First-principles data

baddeleyite-type NbNO [P21/c] by MACE-MPA-0 (machine-learned potential) → cell volume per atom 11.1 Å3/atom [observed: volume 10.65 Å³/atom (diffraction)]